scheelite hafnium germanate by HSE06 => volume 10.3 Å³/atom; vs experiment: volume 10.34 Å³/atom (diffraction)
Li4Ho5Ni4Ge6 (P4/mbm) by r2SCAN => volume 17.4 Å³/atom
KNaCa3Co8Ge8 (I4mm) by r2SCAN+rVV10 => volume 17.2 Å³/atom
trigonal ThAl4C4 (#164) by r2SCAN => volume 13.2 Å³/atom
tetragonal NaY3Sc4Si3Te (#129) by r2SCAN => volume 24.1 Å³/atom
orthorhombic MgRhSn2 (#62) by r2SCAN => volume 20.4 Å³/atom
Ba4Zn5As4O3 (Pmna) by r2SCAN+rVV10 => volume 21.0 Å³/atom
tetragonal Ba2YCu3O6 by r2SCAN => volume 14.0 Å³/atom; vs experiment: volume 14.75 Å³/atom (diffraction)
hexagonal Rb3DySc2O6 (#193) by HSE06 => volume 15.4 Å³/atom
tetragonal AgZn2GaSe4 (#121) by r2SCAN+rVV10 => volume 23.4 Å³/atom
cubic TlBi12O20 (#197) by r2SCAN => volume 16.2 Å³/atom
cubic Y8Pd24B (#221) by r2SCAN => volume 16.8 Å³/atom
orthorhombic Ti3Ta18Nb3Hg5Cd (#35) by r2SCAN => volume 18.5 Å³/atom
InGaTe2 (Pnma) by r2SCAN+rVV10 => volume 32.9 Å³/atom
orthorhombic Ba2WO5 (#62) by r2SCAN => volume 15.3 Å³/atom
Ta4MnAl7 (R-3m) by r2SCAN => volume 15.3 Å³/atom